Calculated properties

Crystal & Space group & System & Method & Remark & Result & measured \\
\hline
BiOCl (001) with a Bi (0001) overlayer & - & - & r²SCAN+rVV10 & - & spacing 2.91 Å & - \\
Fe3Rh & P4/mmm & - & r²SCAN + SOC & - & magnetic anisotropy constant -0.049 MJ/m³; magnetic anisotropy energy -0.0052 meV per magnetic atom & - \\
α-quartz GeO2 & P3121 & Cr on Ge's site, in the growth that favours it most & r²SCAN with HSE06 band edges & - & formation energy with Fermi level in mid gap 1.10 eV & - \\
Rb3AgGe4 & Pmmn & - & r²SCAN shifted to the HSE06 gap & - & direct absorption at 589 nm 13 per μm & - \\
P-4m2 InGaSb2(100) [zincblende (110)] on Cmc21 Bi2SiO5(110) & - & - & r²SCAN+rVV10 with HSE06 band edges & this method missed its lab check & conduction offset (film less substrate) -0.45 eV & - \\
PtAgAu3 & C2/c & - & r2SCAN & - & field gradient Vzz (Pt) -1.63 ×10²¹ V/m²; field gradient's asymmetry (Pt) 0.64 & - \\
MnTiVSe4 & Cm & - & r2SCAN & - & rms displacement along one axis at 0 K (Mn) 0.051 Å; rms displacement along one axis at 0 K (Ti) 0.046 Å; rms displacement along one axis at 0 K (V) 0.045 Å; rms displacement along one axis at 0 K (Se) 0.041 Å & - \\
BiInS3 & Pnma & - & HSE06 + SOC & - & undoped conductivity over relaxation time (900 K) 0.00012 ×10¹⁸ per Ω m s & - \\
CsBa2Nb3O10 & P4/mmm & - & r²SCAN + SOC & - & undoped Seebeck coefficient (a, 900 K) -727 μV/K & - \\
Bi3W2SbO12 & P1 & - & r²SCAN + SOC & - & undoped conductivity over relaxation time (900 K) 3.4e-05 ×10¹⁸ per Ω m s & - \\
BaV2O5(SeO3) & Pnma & at the r2SCAN geometry & G₀W₀@r²SCAN & - & calculated band gap 3.45 eV & band gap 2.13 eV (powder, UV-vis diffuse reflectance) \\
Cr2MnGaN & Pmm2 & - & r²SCAN + SOC & - & orbital moments (spins along c, Mn) 0.006 μB; orbital moments (spins along a, Mn) 0.012 μB & - \\